DFT results

crystal & space group & functional & remark & result & measured \\
\hline
LaNi₂Ge₂ & No. 139 & DFT (PBEsol) & - & magnetic moment 0.00 μB per atom & - \\
copper manganese arsenide & No. 38 & DFT (r2SCAN) & the magnetic order is undecided & largest site-resolved magnetic moment 4.02 μB; volume magnetization μ0M 0.39 T; absolute spin polarisation at the Fermi level 68 %; ferromagnetic stabilization energy relative to the lowest competing magnetic order -185 meV per magnetic atom & MnCuAs (Pnma): ordered moment 4.3 μB (for Mn, give or take 0.2, at 6 K, by neutron diffraction, on a single crystal of Cu₀.₉₈Mn₀.₉₆As) \\